Simulation summary

Within PET-MAD-S 1.6 (machine-learned potential), Mg6In8Ga (space group R-3) (remark: without LO-TO splitting) is found to have a highest zone-center phonon frequency of 260 cm⁻¹.
Sb₂Te₃ (space group Fdd2, #43) was studied in DFT-LDA (remark: without LO-TO splitting), where its highest zone-center phonon frequency equals 160 cm⁻¹. Measurements on Sb2Te3 (rhombohedral, R-3m) find a highest zone-centre phonon of 165 cm⁻¹ (Raman spectroscopy).
BaCaCdPAs (space group Cmc2₁, #36) was studied in PET-OMAD-S (machine-learned potential) (remark: without LO-TO splitting), where its highest zone-center phonon frequency equals 259 cm⁻¹.
Cs₂GeBr₆ (space group Fm-3m, #225) was studied in DFT (PBEsol) (remark: without LO-TO splitting), where its highest zone-center phonon frequency equals 218 cm⁻¹.
VRuIrGa (space group F-43m, #216) was studied in MACE-MPA-0 (machine-learned potential) (remark: without LO-TO splitting), where its highest zone-center phonon frequency equals 224 cm⁻¹.
Within MACE-MPA-0 (machine-learned potential), WVO₄ (space group P-42₁m, #113) (remark: doubtful: it relaxed to a cell whose proportions differ from the given one's by over 8%; without LO-TO splitting) is found to have a highest zone-center phonon frequency of 710 cm⁻¹.
Cs2Y2S3Te (space group P3m1) was studied in DFT (PBEsol) (remark: without LO-TO splitting), where its highest zone-center phonon frequency equals 280 cm⁻¹.
Au4InGa2 (space group R-3m) was studied in DFT (PBEsol) (remark: without LO-TO splitting), where its highest zone-center phonon frequency equals 185 cm⁻¹.
Within DFT-LDA, NiSbAs (space group Pmn2₁, #31) (remark: without LO-TO splitting) is found to have a highest zone-center phonon frequency of 277 cm⁻¹.
TaNbMoP₃ (space group Amm2, #38) was studied in PET-MAD-S 1.6 (machine-learned potential) (remark: without LO-TO splitting), where its highest zone-center phonon frequency equals 384 cm⁻¹.
HgZn₂S₃ (space group Fdd2, #43) was studied in MACE-MPA-0+D3(BJ) (machine-learned potential) (remark: without LO-TO splitting), where its highest zone-center phonon frequency equals 327 cm⁻¹.
Within DFT (PBEsol), Co₃Pd (space group P6₃/mmc, #194) (remark: without LO-TO splitting) is found to have a highest zone-center phonon frequency of 280 cm⁻¹.
BaNiCu₂ (space group R3m, #160) was studied in DFT (PBEsol) (remark: without LO-TO splitting), where its highest zone-center phonon frequency equals 247 cm⁻¹.
Within MACE-MPA-0 (machine-learned potential), Mg3Hf2TiN6 (space group C2/m) (remark: without LO-TO splitting) is found to have a highest zone-center phonon frequency of 636 cm⁻¹.
HfSn₂S₄Se₂ (space group C2/m, #12) was studied in rVV10 (remark: without LO-TO splitting), where its highest zone-center phonon frequency equals 301 cm⁻¹.
Within PET-MAD-S 1.6 (machine-learned potential), Ag₃BiTe₄ (space group Pmn2₁, #31) (remark: without LO-TO splitting) is found to have a highest zone-center phonon frequency of 140 cm⁻¹.
Within MACE-MPA-0 (machine-learned potential), MgNb₂S₄ (space group Pnnm, #58) (remark: without LO-TO splitting) is found to have a highest zone-center phonon frequency of 395 cm⁻¹.
Within PET-OMAD-S+D3(BJ) (machine-learned potential), Al₃BNP₃ (space group Cm, #8) (remark: without LO-TO splitting) is found to have a highest zone-center phonon frequency of 740 cm⁻¹.
SrLaTeSe (space group R3m, #160) was studied in PET-OMat-S (machine-learned potential) (remark: without LO-TO splitting), where its highest zone-center phonon frequency equals 151 cm⁻¹.
Within SevenNet-0 (machine-learned potential), CoPdNi₂ (space group P-6m2, #187) (remark: without LO-TO splitting) is found to have a highest zone-center phonon frequency of 297 cm⁻¹.
Within PET-OMAD-S (machine-learned potential), SrZn₂Al₂ (space group I4/mmm, #139) (remark: without LO-TO splitting) is found to have a highest zone-center phonon frequency of 255 cm⁻¹.
Within EAM (force field), PtPd3Cu3 (space group R-3) (remark: without LO-TO splitting) is found to have a highest zone-center phonon frequency of 237 cm⁻¹.
Sc₅As₄Se (space group Immm, #71) was studied in DFT (PBEsol) (remark: without LO-TO splitting), where its highest zone-center phonon frequency equals 262 cm⁻¹.
La₅YAs₆ (space group C2/m, #12) was studied in DFT (PBEsol) (remark: without LO-TO splitting), where its highest zone-center phonon frequency equals 174 cm⁻¹.
Within DFT (PBEsol), Zr4InSiC2 (space group P-6m2) (remark: without LO-TO splitting) is found to have a highest zone-center phonon frequency of 574 cm⁻¹.
BaTlSb (space group P6₃mc, #186) was studied in DFT (PBEsol) (remark: without LO-TO splitting), where its highest zone-center phonon frequency equals 121 cm⁻¹.
Within MACE-MPA-0 (machine-learned potential), ordered InAs₀.₆Sb₀.₄ (space group C2/m, #12) (remark: without LO-TO splitting) is found to have a highest zone-center phonon frequency of 140 cm⁻¹.
Within DFT (PBEsol), YAgAl4Ge2 (space group R-3m) (remark: without LO-TO splitting) is found to have a highest zone-center phonon frequency of 287 cm⁻¹.
HfTi4N5 (space group I4/mmm) was studied in MACE-MPA-0 (machine-learned potential) (remark: without LO-TO splitting), where its highest zone-center phonon frequency equals 564 cm⁻¹.
Within DFT (PBEsol), ordered Hf₀.₅Ti₁.₅P (space group I4mm, #107) (remark: without LO-TO splitting) is found to have a highest zone-center phonon frequency of 402 cm⁻¹.
Within SevenNet-l3i5 (machine-learned potential), Fe5Co3PdNi (space group P4mm) (remark: without LO-TO splitting) is found to have a highest zone-center phonon frequency of 335 cm⁻¹.
Within SevenNet-l3i5 (machine-learned potential), MgLaNO (space group Pca2₁, #29) (remark: without LO-TO splitting) is found to have a highest zone-center phonon frequency of 577 cm⁻¹.